Simulation summary

NaCuSe (space group P63/mmc)
functional: PBEsol
remark: doubtful: the gap is so narrow that the bands may be crossed or inverted
calculated E_gap: 0.02 eV

Hf2ZrScNb4 (space group Cm)
functional: PBEsol
cell volume per atom: 19.6 Å3/atom

TaNbCo4 (space group P-3m1)
functional: r2SCAN
bulk modulus B0: 180 GPa

MgPbSSe (space group R3m), [0001] axis strained uniaxially by +1.2%
functional: PET-OMat-S (machine-learned potential)
cell volume per atom: 23.9 Å3/atom

Al4Ni3Ag (space group P-4m2), [001] axis strained uniaxially by +1.6%
functional: r2SCAN
a-axis length: 3.677 Å
cell length c: 7.875 Å
D_calc: 6.111 g/cm^3
mean NN distance: 2.522 Å
shortest Ni nearest-neighbour distance: 2.503 Å
longest Ni bond length in the first coordination shell: 2.897 Å

KLiSn4Br10 (space group I422)
functional: optB88-vdW
E_form: -1.28 eV/atom

Pb4SnS3Se2 (space group I4/mmm)
functional: N12
bulk modulus B0: 52 GPa

CdZn4Se2Te3 (space group C2/m), under 1.5 GPa pressure
functional: r2SCAN
a-axis length: 13.34 Å
b: 3.872 Å
cell length c: 9.889 Å
D_calc: 6.753 g/cm^3
mean NN distance: 2.651 Å
mean distance between the zinc site and the 6 closest atoms: 2.816 Å

RbCrSe2 (space group R-3m)
functional: PBEsol
Poisson's ratio (Voigt–Reuss–Hill average): 0.255
polycrystalline longitudinal elastic wave velocity vl: 4.132 km s⁻¹
vt (polycrystal): 2.370 km s⁻¹
θD^el: 272.3 K

MgScPd2 (space group Cmmm)
functional: PBEsol
cell volume per atom: 16.6 Å3/atom

Ag3AsSe3 (space group R3c)
functional: PBEsol
calculated Eg (direct): 0.895 eV

Sc6As3Sb2Bi (space group C2/m)
functional: SevenNet-0 (machine-learned potential)
lowest optical phonon frequency at Γ (imaginary shown as negative): 28.78 1/cm

Au2Ni2In2BiSb (space group Pm), using the Co2Ni2In2BiSb cell parameters
functional: PBEsol
electronic density of states near the Fermi level (within about 0.2 eV): 0.414 states/eV per atom

fluorite-type silicon dioxide
functional: rev-vdW-DF2
cell volume per atom: 7.9 Å3/atom
lab value: SiO2 (P3221): volume = 12.57 Å³/atom (diffraction)

Au3In2 (space group P-3m1), +1.6% biaxial strain in the (10-10) plane, other dimensions held
functional: TM
calculated E_gap: 0.00 eV

Pd5PtSn8 (space group P2/m)
functional: PBEsol
electronic density of states near the Fermi level (within about 0.4 eV): 0.354 states/eV per atom

In6WO12 (space group R-3), biaxially strained by +0.75% in the (11-20) plane
functional: PBEsol
cell volume per atom: 12.4 Å3/atom
lab value: unstrained In6WO12 (R-3): volume = 12.19 Å³/atom (diffraction)

Ba2PbO2S2 (space group P21/m), using the Ba2GeO2S2 cell parameters
functional: mBJ
calculated E_gap: 1.78 eV

SrAgAs (space group P-6m2)
functional: r2SCAN
cell volume per atom: 25.3 Å3/atom
lab value: SrAgAs (P63/mmc): volume = 24.55 Å³/atom (diffraction)

Nb2Mn4GeSi (space group P4/mmm)
functional: r2SCAN
remark: doubtful: it relaxed to a cell whose proportions differ from the given one's by over 8%
E_form: -0.14 eV/atom

Ca2MnGe2O7 (space group P-421m)
functional: PBE+U
calculated band gap on the k-point mesh, which may exceed the true gap (0 if below 0.1 eV): 2.27 eV

Cu3Ni2AgIn2 (space group R3m)
functional: SevenNet-0 (machine-learned potential)
E_form: 0.07 eV/atom

Hf5AlRh4 (space group P4/mmm), under 3 GPa pressure
functional: r2SCAN
cell volume per atom: 17.1 Å3/atom

Na2LaScTe4 (space group P2/m)
functional: PBEsol
calculated E_gap: 0.92 eV

MgAuSb (space group F-43m)
functional: HSEsol
cell volume per atom: 22.0 Å3/atom

Ca2CrAs3 (space group P-1)
functional: PBEsol
electronic density of states near the Fermi level (within about 0.4 eV): 0.493 states/eV per atom
G_Hill: 24.70 GPa
Young's modulus (Voigt–Reuss–Hill average): 63.74 GPa
Poisson's ratio (Voigt–Reuss–Hill average): 0.290
polycrystalline longitudinal elastic wave velocity vl: 4.266 km s⁻¹
vt (polycrystal): 2.320 km s⁻¹

In6Ag2Ga (space group P-3m1)
functional: PET-MAD-S 1.6 (machine-learned potential)
remark: without LO-TO splitting
ω_max(Γ): 133 1/cm

Mn4GaPb3 (space group R3), using the Mn4GaGe3 cell parameters
functional: r2SCAN
magnetic moment per atom: 1.24 μ_B/atom

Al5B2P5As2 (space group Imm2)
functional: PBEsol
cell volume per atom: 18.4 Å3/atom

ZnSc2SnO6 (space group R3)
functional: GW (G0W0@r2SCAN)
calculated Eg (direct): 5.039 eV

Ga2Al2BAs5 (space group R3m), [0001] axis strained uniaxially by -3.6%
functional: PBEsol
E(ε) − E(0): 12.98 meV/atom
σ_uniaxial (tensile > 0): -5.433 GPa

Cu2Al2SiGeSe8 (space group C2)
functional: PBEsol
E_form: -0.49 eV/atom